Hf2NTaTi (P4/mmm) by optPBE-vdW -> density of states within about 0.4 eV of the Fermi level 0.754 states/eV per atom
RbTlIn2I4 (P2/m), Hg substituting for Tl, 1 in 4 by r2SCAN+SOC (remark: doubtful: it includes the strain energy of another functional's geometry) -> substitution energy 1.5 eV
rock-salt TaC (Fm-3m), Na substituting for Ta, 1 in 27 by DFT (LDA) (remark: doubtful) -> substitution energy 3.3 eV
CuGaSTe (Cc) by DFT-HSE06 -> formation energy -0.5 eV per atom
SrPd2Ge2 (I4/mmm), (100) surface, 8.7 Å film by DFT (LDA) -> density of states within about 0.2 eV of the Fermi level 0.574 states/eV per atom
IMnO6Rb (P312) by LAK -> calculated widest gap near the Fermi level 2.200 eV, calculated gap between filled and empty levels 2.200 eV
Au6RhZr2 (C2/m), (100) surface plane, film 12.0 angstroms in thickness by DFT-PBEsol -> surface energy 1.5 J/m²
HfSe2SnTe2 (C2/m) by MACE-MPA-0 (machine-learned potential) (remark: doubtful: it relaxed to a cell whose proportions differ from the given one's by over 8%) -> volume 31 Å³ per atom
HfZrCoSi2 (I-4m2), (100) surface, 5.7 Å film by DFT-r2SCAN -> net magnetic moment 0.1 μB per atom
NbPd14Al (P4/mmm) by MS0 -> density of states within about 0.4 eV of the Fermi level 0.955 states/eV per atom
Co3Ni2O8 (C2/m) by r2SCAN+rVV10 -> net magnetic moment 0.4 μB per atom
InPd3 (Pm-3m), Nb_In center, 1 of 8 replaced by DFT-HSE06 (remark: doubtful) -> substitution energy -0.8 eV
V3Mn2Al2 (R-3m), (10-11) surface, 10.6 Å film by DFT-r2SCAN (remark: doubtful) -> density of states within about 0.2 eV of the Fermi level 0.614 states/eV per atom, spin polarisation near the Fermi level 7.94 %, largest spin moment on one atom 3.991 μB
Ba3In4Ir4 (I-42m), V_Ir× center, 33-atom supercell, referenced to the pure elements by DFT-r2SCAN -> formation energy 0.9 eV
In3ScZr3 (P63/m), (0001) surface plane, film 9.8 angstroms in thickness by r2SCAN+rVV10 -> surface energy 1.4 J/m²
N5V2W3 (P-6m2) by DFT (LDA) -> density of states within about 0.4 eV of the Fermi level 0.397 states/eV per atom
Ir3VY2 (R-3m), Vac_Y× center, 24-atom supercell, referenced to the pure elements by DFT-PBEsol -> formation energy 3.6 eV
GeS (P3m1), sheet, 3 layers by HSEsol (remark: doubtful) -> ionization potential 6.7 eV [observed: GeS (orthorhombic (GeS-type, Pnma)): ionisation energy = 5.7 eV (photoemission)]
Se6Sn2V (R-3) by r2SCAN+rVV10 (remark: doubtful: the cells may differ in a second way, such as a distortion that only some of them made, so their differences needn't come from the stated change) -> density of states within about 0.2 eV of the Fermi level 0.434 states/eV per atom
Au3MgZr2 (P4/mmm) by DFT-HSE06 -> density of states within about 0.2 eV of the Fermi level 0.587 states/eV per atom
AuCl2IRb4 (P2/m), Te_Cl center (site 2 of 2), 1 of 8 replaced by N12 (remark: doubtful: differences from other cells or methods may come from unequal k-meshes, smearings or other settings) -> largest spin moment on one atom 0.385 μB
CsGaS3 (P21/c), Sn_Ga center, 1 of 8 replaced by DFT (LDA) -> net spin moment of the cell 1 μB, largest spin moment on one atom 0.220 μB
Cl3MnNa (R-3), V_Mn× center, 30-atom supercell by DFT-r2SCAN -> net spin moment of the cell 23 μB, largest spin moment on one atom 4.582 μB
MgPbSn2Te4 (P2/m), Sb_Pb center, 1 of 4 replaced by DFT-HSE06 -> calculated gap between filled and empty levels 0.000 eV, largest spin moment on one atom 0.375 μB
Pd2Se3Tl (P-3m1), Cu_Pd center (6-fold site), 1 of 12 replaced by DFT-HSE06 (remark: doubtful: it includes the strain energy of another functional's geometry) -> substitution energy 1.8 eV
alpha-AgGaO2 by r2SCANh -> calculated widest gap near the Fermi level 1.839 eV, calculated gap between filled and empty levels 1.839 eV [observed: band gap = 2.38 eV (α, delafossite)]
NiAs-type NbS (P63/mmc), (10-10) surface, 8.5 Å film by HSE12s -> density of states within about 0.2 eV of the Fermi level 0.412 states/eV per atom
LaCoC2 (Amm2), (110) surface, 11.8 Å film by DFT (LDA) -> electron affinity 3.3 eV
Ga2AlInP3As (Cm) by DFT-PBEsol -> bulk modulus 76 GPa
Bi2O5Sr2 (P21/m), Zn_Bi center (site 2 of 2), 1 of 8 replaced by DFT-r2SCAN -> substitution energy 1.4 eV
AgAuCaSr (F-43m), (110) surface plane, film 7.9 angstroms in thickness by DFT-PBEsol -> surface energy 0.6 J/m²
Cs3GaP2 (P21/c), Si_Ga center (site 1 of 2), 1 of 8 replaced by DFT-r2SCAN -> net spin moment of the cell 1 μB, largest spin moment on one atom 0.146 μB